DFT results

Within HSE06 hybrid DFT, Ag$_{2}$FeSiS$_{4}$ (space group Pmn2$_{1}$) is found to have a theoretical energy gap of 2.97 eV.
SrP$_{2}$ (space group P2$_{1}$/c) was studied in HSE06 hybrid DFT, where its theoretical energy gap equals 1.39 eV. Experiment gives it a band gap of 1.3 eV (UV-vis spectroscopy).
CuCd$_{2}$InS$_{4}$ (space group I-42m) was studied in r2SCAN meta-GGA, where its theoretical energy gap equals 0.60 eV.
KV$_{2}$Te$_{3}$ (space group P2$_{1}$/m) was studied in r2SCAN+rVV10, where its theoretical energy gap equals 0.13 eV.
Within DD-RSH-CAM with spin-orbit coupling, tetragonal zircon BiVO4 (space group I41/amd) is found to have a theoretical energy gap of 4.38 eV.
ZB GaAs was studied in r2SCAN meta-GGA, where its theoretical energy gap equals 0.91 eV. In the lab, it shows a band gap of 1.42 eV (cubic, direct).
RhAs$_{2}$ (space group P2$_{1}$/c) was studied in G0W0 with spin-orbit coupling, where its theoretical energy gap equals 0.71 eV. In experiments on RhAs2 (P21/c), the optical gap is 1.15 eV (powder, 298 K, diffuse reflectance).
Within HSE06 hybrid DFT, Sr4Bi2O (space group I4mm) is found to have a theoretical energy gap of 1.43 eV.
Within HSE06 hybrid DFT, LaBi$_{3}$Te$_{6}$ (space group P2$_{1}$/m) is found to have a theoretical energy gap of 1.13 eV.
ordered ZnSe$_{0.75}$S$_{0.25}$ (space group I-42m) was studied in r2SCAN+rVV10, where its theoretical energy gap equals 2.05 eV.
stronadelphite (Sr$_{5}$(PO$_{4}$)$_{3}$F) was studied in G0W0 with spin-orbit coupling, where its theoretical energy gap equals 8.54 eV.
Within HSE06 hybrid DFT, Cu$_{2}$CdGeTe$_{2}$S$_{2}$ (space group C2) is found to have a theoretical energy gap of 1.13 eV.